Simulation summary

At the optB86b-vdW level, Ni6Ga4AlIn (space group I4/mmm) shows a cell volume per atom of 12.6 A^3/atom.

At the r²SCAN level, Ca4MgZnP2As2 (space group #8) shows a cell volume per atom of 23.7 A^3/atom.

According to MACE-MPA-0 (machine-learned potential), Ta2V3CN4 (space group P3m1) has a cell volume per atom of 9.8 A^3/atom.

According to HSE, Rh3Zn (space group Pm-3m) has a cell volume per atom of 13.6 A^3/atom.

At the r2SCAN+D4 level, Ba4PoTe3 (space group Pm-3m) shows a cell volume per atom of 44.2 A^3/atom.

According to PET-OMAD-S (machine-learned potential), Ag2ScF5 (space group #71) (at 1.5 GPa) has a cell volume per atom of 13.9 A^3/atom.

According to HSE, Nb2CSb MAX phase has a cell volume per atom of 15.7 A^3/atom.

At the HSE level, Rb2Cu2HfS4 (space group #21) (uniaxially strained by -1.5% along [001]) shows a cell volume per atom of 24.8 A^3/atom.

According to HISS+SOC, Zn2SnTe3Se (space group #8) has a cell volume per atom of 30.3 A^3/atom.

According to LDA, η-Ti3N2 (at 15 GPa) has a cell volume per atom of 10.1 A^3/atom.

At the MS1 level, In3PtSn8 (space group #221) shows a cell volume per atom of 28.0 A^3/atom.

According to r²SCAN, CoPd3 (space group #123) has a cell volume per atom of 14.1 A^3/atom.

According to HSE, BaN6 (space group #70) has a cell volume per atom of 17.6 A^3/atom.

At the MACE-MPA-0 (machine-learned potential) level, SrCaTi2SnO8 (space group #8) shows a cell volume per atom of 13.8 A^3/atom.

At the revPBE0 level, AgScMnCl6 (space group #149) shows a cell volume per atom of 25.7 A^3/atom.

At the PET-OMAD-S (machine-learned potential) level, K2PbSSe (space group P21/m) shows a cell volume per atom of 35.6 A^3/atom.

At the GGA-PBEsol level, post-perovskite CaSnO3 (uniaxially strained by -1% along [100]) shows a cell volume per atom of 12.1 A^3/atom. When unstrained CaSnO3 (Pm-3m) is measured, the volume is 10.97 Å³/atom (diffraction).

At the MS-PBEl level, Zn5AgSi (space group #123) shows a cell volume per atom of 15.8 A^3/atom.

According to LDA, Cs4IF3 (space group Pm-3m) has a cell volume per atom of 35.2 A^3/atom.

According to r²SCAN, MgZn3S2Se2 (space group #166) has a cell volume per atom of 17.9 A^3/atom.

According to vdW-DF3-opt1, NiAs-type TiAs (space group P63/mmc) has a cell volume per atom of 17.4 A^3/atom.

At the r2SCAN+rVV10 level, MgMn2Au3 (space group P4/mmm) (remark: not the ground state) shows a cell volume per atom of 16.6 A^3/atom.

At the HSE level, HfTaNbC2 (space group #44) ((001)-plane biaxial strain: +2%) shows a cell volume per atom of 14.1 A^3/atom.

At the rMS-RPBEl level, Y3In3ZrTe8 (space group #166) shows a cell volume per atom of 35.4 A^3/atom.